Calculated properties

H-phase Ti$_{2}$AlC / DFT (PBEsol) / aggregate shear modulus 120 GPa / aggregate Young's modulus 282 GPa / polycrystalline Poisson's ratio ν 0.177 / elastic tensor component C$_{11}$ 320 GPa / elastic tensor component C$_{12}$ 66.4 GPa / elastic tensor component C$_{13}$ 64.5 GPa [lab value: shear modulus = 119 GPa (MAX phase, hexagonal), Young's modulus = 278 GPa (MAX phase, hexagonal), Poisson's ratio = 0.169 (300 K, resonant ultrasound spectroscopy)]
Na$_{3}$Li(SO$_{4}$)$_{2}$·6H$_{2}$O (R3c) / optB88-vdW / aggregate shear modulus 16.7 GPa / aggregate Young's modulus 43.1 GPa / polycrystalline Poisson's ratio ν 0.291 / elastic tensor component C$_{11}$ 58.3 GPa / elastic tensor component C$_{12}$ 22.7 GPa / elastic tensor component C$_{13}$ 21.8 GPa
Fe$_{3}$Si (Fm$\bar{3}$m) / r2SCAN+D3 / aggregate shear modulus 60.1 GPa / aggregate Young's modulus 162 GPa / polycrystalline Poisson's ratio ν 0.351 / elastic tensor component C$_{11}$ 200 GPa / elastic tensor component C$_{12}$ 172 GPa / elastic tensor component C$_{13}$ 172 GPa [lab value: shear modulus = 88 GPa (experimental value quoted from Rausch and Kayser), Young's modulus = 203.07 GPa, C11 = 232 GPa (single crystal, 293 K, ultrasonic), C12 = 156.27 GPa (DO3)]
body-centered tetragonal In / revTPSS / aggregate shear modulus 10.3 GPa / aggregate Young's modulus 28.8 GPa / polycrystalline Poisson's ratio ν 0.398 / elastic tensor component C$_{11}$ 73.7 GPa / elastic tensor component C$_{12}$ 28.0 GPa / elastic tensor component C$_{13}$ 41.2 GPa [lab value: shear modulus = 3.68 GPa (A6), Young's modulus = 12.7 GPa, Poisson's ratio = 0.455 (A6 (tetragonal)), C11 = 44.5 GPa (single crystal, 293 K), C12 = 39.5 GPa (single crystal, 293 K), C13 = 40.5 GPa (single crystal, 293 K)]
body-centered cubic Ba / MS2 / aggregate shear modulus 5.81 GPa / aggregate Young's modulus 14.2 GPa / polycrystalline Poisson's ratio ν 0.218 / elastic tensor component C$_{11}$ 11.7 GPa / elastic tensor component C$_{12}$ 6.7 GPa / elastic tensor component C$_{13}$ 6.7 GPa [lab value: shear modulus = 4.91 GPa, Young's modulus = 12.4 GPa (bcc), Poisson's ratio = 0.28 (bcc), C11 = 12.6 GPa (single crystal), C12 = 8 GPa (single crystal)]
YbAgGe (P$\bar{6}$2m) / optB88-vdW / aggregate shear modulus 30.4 GPa / aggregate Young's modulus 79.7 GPa / polycrystalline Poisson's ratio ν 0.312 / elastic tensor component C$_{11}$ 102 GPa / elastic tensor component C$_{12}$ 46.6 GPa / elastic tensor component C$_{13}$ 61.5 GPa [lab value: C11 = 61.8 GPa (hexagonal, single crystal, 4.2 K, zero field, ultrasonic phase comparison)]
Sr (Fm$\bar{3}$m) / rVV10 / aggregate shear modulus 7.20 GPa / aggregate Young's modulus 18.3 GPa / polycrystalline Poisson's ratio ν 0.267 / elastic tensor component C$_{11}$ 15.9 GPa / elastic tensor component C$_{12}$ 11.6 GPa / elastic tensor component C$_{13}$ 11.6 GPa [lab value: shear modulus = 6.08 GPa, Young's modulus = 15.7 GPa (α (A1), 298 K), Poisson's ratio = 0.28 (α (A1), 298 K), C11 = 17 GPa (from measured phonon spectra), C12 = 9.9 GPa (single crystal, 298 K)]
KPb$_{2}$Cl$_{5}$ (P2$_{1}$/c) / MS2 (remark: it relaxed far from the starting structure) / aggregate shear modulus 12.0 GPa / aggregate Young's modulus 30.7 GPa / polycrystalline Poisson's ratio ν 0.286 / elastic tensor component C$_{11}$ 43.8 GPa / elastic tensor component C$_{12}$ 17.3 GPa / elastic tensor component C$_{13}$ 19.9 GPa [lab value: shear modulus = 14.3 GPa (G66, approximate), Young's modulus = 24.9 GPa (E2, approximate)]